Calculated properties

Within non-SCC DFTB (tight binding), coesite (silicon dioxide) in C2/c (+1.5% biaxial strain in the (001) plane) is found to have an average volume per atom of 11 Å3/atom. In experiments on unstrained SiO2 (C2/c), the volume is 11.39 Å³/atom (diffraction). Within PET-OMat-S (machine-learned potential), Ge2SnSe2Te in I4/mmm is found to have an average volume per atom of 27 Å3/atom. In5P3As2 in R3m was studied in PW91, where its average volume per atom equals 28 Å3/atom. Fe2Sb in P4/nmm was studied in PET-OMat-S (machine-learned potential) (remark: not the ground state), where its average volume per atom equals 16 Å3/atom. tetragonal dimolybdenum boride (+1% biaxial strain in the (001) plane) was studied in PBEsol, where its average volume per atom equals 12 Å3/atom. Experiment gives unstrained Mo2B (I4/mcm) a volume of 12.15 Å³/atom (diffraction). BaMnSb2 in I4/mmm (at 0.5 GPa) was studied in PBE, where its average volume per atom equals 30 Å3/atom. Experimentally, BaMnSb2 (I4/mmm) at ambient pressure has a volume of 31.22 Å³/atom (diffraction). Within PET-OMAD-S (machine-learned potential), Sc3Zn2CdGa3O12 in Cm is found to have an average volume per atom of 12 Å3/atom. Ca2N (calcium subnitride) in R-3m was studied in PBEsol, where its average volume per atom equals 23 Å3/atom. Experimentally, it has a volume of 24.02 Å³/atom (298 K, diffraction).